First-principles data

When Ga5AlN6 (Cm) (+4.5% equibiaxial strain in (100), other strain components zero) is calculated with HSE06@PBE, the calculated lowest direct band-gap energy E_dir is 2.397 eV.

We ran PBE+D3(BJ) on HfTiSSe3 (P3m1) and found that its average DOS within approximately ±0.2 eV of the Fermi level is 0.158 states/eV per atom.

When eta-AuSn4 (Ccce) (-1.5% (001) biaxial strain) is calculated with PBEsol, the volume is 24.3 Å³/atom. Measurements on unstrained AuSn4 (Aea2) find a volume of 24.84 Å³/atom (diffraction).

We ran PBEsol on TiWO5 (I4mm) (remark: doubtful) and found that its CBM effective mass is 0.36 m₀.

When 4H-ZnS (+1.5% (0001) biaxial strain) is calculated with LDA, the calculated bandgap energy is 1.88 eV. In experiments on unstrained ZnS (4H, P63mc), the band gap is 3.85 eV.

When CsHgAs3O6 (R3) (+2% (0001) biaxial strain) is calculated with TPSS, the harmonic average of the effective mass of holes over crystal directions is 0.955 m₀.

When PbZn2SSe2 (P-3m1) is calculated with PBEsol, the average DOS within approximately ±0.2 eV of the Fermi level is 0.074 states/eV per atom.

We ran LDA on Hf3Ti3C4 (P3m1) (remark: doubtful) and found that its average DOS within approximately ±0.2 eV of the Fermi level is 0.264 states/eV per atom.

When ZrGeO4 (I41/a) is calculated with PET-MAD-S 1.6 (machine-learned potential), the C44 is 77.04 GPa.

We ran vdW-DF-cx on spinel CoGa2O4 and found that its net magnetic moment μ is 0.00 μB per atom.

When SnSe2 (Ibam) (under uniaxial strain of +0.5% in the [100] direction) is calculated with LDA, the energy relative to the unstrained structure is 0.029 meV per atom and the uniaxial normal stress (compression negative) is 0.068 GPa.

When V3GeTe5Se (Fmm2) ([010]–[001] shear strain: +4.5%) is calculated with PBE, the CBM effective mass is 0.51 m₀.

We ran PBEsol on In3Ga2P3As2 (R3m) and found that its lowest ω_opt(Γ) (< 0 if imaginary) is 36.56 cm-1.

We ran LAK on Cr3ReSi4 (R3) (remark: doubtful: it includes the strain energy of another functional's geometry) and found that its E_form is -0.08 eV/atom.

We ran PBE on H2TaNbO6 (R3) and found that its CBM effective mass is 0.72 m₀.

When Cr2SbTe (P-6m2) (+2.4% (0001) biaxial strain) is calculated with r2SCAN, the net magnetic moment μ is 1.76 μB per atom.